- FeCoNi2 [Pmm2, No. 25], biaxially strained by +2.4% in the (010) plane: PET-OMat-S (machine-learned potential) volume 11.2 Å^3/atom
- HfO2 [P3121]: DFT-PBEsol (remark: doubtful) volume 24.2 Å^3/atom; vs expt.: HfO2 (P21/c): volume = 11.53 Å³/atom (diffraction)
- LuNi2B2C [I4/mmm, No. 139]: DFT-PBEsol electronic density of states near the Fermi level (within about 0.2 eV) 0.475 states/eV per atom, direction-averaged Drude plasma frequency 4.683 eV, in-plane Drude plasma frequency 4.787 eV, unscreened plasma frequency along c 4.465 eV, ρ0λ averaged over transport directions 9.690 10⁻¹⁶ Ω m², basal-plane resistivity scaling figure of merit (ρ0λ) 9.424 10⁻¹⁶ Ω m²; vs expt.: plasma energy = 4 eV (single crystal), plasma energy = 3.3 eV (in the basal plane, at room temperature, by infrared reflectance, on a single crystal)
- Mg2ZnO3 [I4/mmm, No. 139], shear strain of +3% between the [001] and [110] directions: DFT-PBEsol strain energy per atom 3.251 meV per atom, σ_shear 3.651 GPa
- ZrSiC2 [R3m, No. 160]: DFT-PBEsol (remark: doubtful) orientationally averaged effective hole mass (harmonic average) 0.786 m0
- SrAg4PBi [R3m, No. 160]: DFT-PBE electronic density of states near the Fermi level (within about 0.2 eV) 0.194 states/eV per atom
- Rb2PbSnI6 [P4/mmm, No. 123]: DFT-PBE volume 50.9 Å^3/atom
- TaWMo3Cu [R3m]: DFT (LDA) volume 15.1 Å^3/atom
- gamma-InSe [R3m, No. 160], uniaxial [0001] strain of +2%: PBE+D3(BJ) calculated bandgap 0.43 eV; vs expt.: unstrained InSe (R3m): band gap = 1.35 eV (at an unstated temperature, from exciton peaks in transmission)
- Ba2CaOsO6 [Fm-3m, No. 225]: DFT-PBE net magnetic moment μ 0.20 μB/atom
- In2GaAlO6 [P-6m2, No. 187], uniaxial ε_[0001] = +1.6%, ε⊥ = 0: DFT-PBE strain energy per atom 2.221 meV per atom, uniaxial stress (+ tensile, − compressive) 4.204 GPa
- Al8Se5S3 [Pm, No. 6]: DFT (LDA) (remark: doubtful: it includes the strain energy of another functional's geometry) enthalpy of formation -0.85 eV/atom
- Cd2Zn3Se4Te [Imm2, No. 44], biaxially strained by -1.5% in the (001) plane: PET-OMAD-S+D3(BJ) (machine-learned potential) strain energy per atom 2.013 meV per atom, average of the two in-plane principal stresses (tension taken as positive) -0.877 GPa
- LuTaO4 [P-4m2, No. 115], pressurized to 4.5 GPa: GW (G0W0 from PBE) (remark: doubtful: the step to a band edge, which was taken from another method's bands, may not hold here) calculated bandgap 2.15 eV
- MgZn4S3Se2 [R3m, No. 160]: PET-MAD-S 1.6+D3(BJ) (machine-learned potential) (remark: without LO-TO splitting) highest Γ-point phonon frequency 378 cm⁻¹
- CdSiN2 [P3m1, No. 156], constrained to the ZnSiN2 lattice: B3LYP calculated direct band gap 1.872 eV